[r²SCAN+D3(BJ)] Al4SnGeTe2 (I-4), +2.4% uniaxial strain along [110]: computed band gap Eg = 1.10 eV
[LDA] GaS2 (P-1): computed band gap Eg = 0.85 eV
[TM] Cu2Cr3TaS8 (R-3m), spins up-up-down: computed band gap Eg = 0.00 eV
[LDA] monoclinic Ga2In2Se3Te3 (P2/m) (remark: doubtful: it relaxed to a cell whose proportions differ from the given one's by over 8%): computed band gap Eg = 0.00 eV
[GLLB-SC] monoclinic Ba2Ge2AsP3 (C2), under uniaxial strain of +1.6% in the [001] direction: computed band gap Eg = 1.06 eV
[HSE] triclinic CrFe2S4 (P-1): computed band gap Eg = 0.00 eV
[HSE] orthorhombic Cu2SiS3 (Imm2): computed band gap Eg = 1.17 eV; vs experiment: Cu2SiS3 (phase not stated): band gap 2.56 eV
[HSE12s] tetragonal Au2GaAsSe4 (I-4): computed band gap Eg = 0.95 eV
[GGA-PBEsol] rhombohedral MgZnSn2O6 (R3), using the ZnCdSn2O6 cell parameters: computed band gap Eg = 1.33 eV
[HSEsol] monoclinic RuTeSe (P2/m): computed band gap Eg = 0.46 eV
[evGW0@r²SCAN] monoclinic C6H9NO4S (P21/c): computed band gap Eg = 6.50 eV
[HSE] orthorhombic La4NiPdN4 (Cmmm): computed band gap Eg = 0.00 eV
[r²SCAN] Cu2GeSe3 (Cc) (remark: doubtful: the gap is so narrow that the bands may be crossed or inverted): computed band gap Eg = 0.07 eV; vs experiment: band gap 0.81 eV (300 K, optical absorption edge)
[optB86b-vdW] monoclinic Ba3SrAu2O (C2/m): computed band gap Eg = 0.00 eV
[HSE] tetragonal BaSr3Zr4O12 (P-42m): computed band gap Eg = 5.08 eV
[HSE] BaAgAl2 (R-3m), on the lattice of BaAgZn2: computed band gap Eg = 0.00 eV
[LAK] tetragonal BaSrYNbO6 (I-4): computed band gap Eg = 3.95 eV
[HSE] trigonal In3HfRh8 (P3m1): computed band gap Eg = 0.00 eV
[PBEsol+DMFT] tetragonal Ni4Ag5 (I4/mmm), using the Ni4Cu5 cell parameters: computed band gap Eg = 0.00 eV
[HSE06+D3(BJ)] monoclinic C15H7Cl2N4O2 (P21/c), at p = 2 GPa (remark: doubtful: the cell isn't fully relaxed): computed band gap Eg = 0.74 eV
[r²SCAN] AlB2P3 (P63mc): computed band gap Eg = 0.43 eV
[HSE] orthorhombic Sc2InGaN4 (Ima2): computed band gap Eg = 2.97 eV
[HSE] hexagonal CaPdO3 (P63/mmc), at p = 4 GPa: computed band gap Eg = 3.04 eV
[GGA-PBEsol] orthorhombic strontium zirconate (Pnma), under uniaxial strain of -1.2% in the [100] direction: computed band gap Eg = 3.73 eV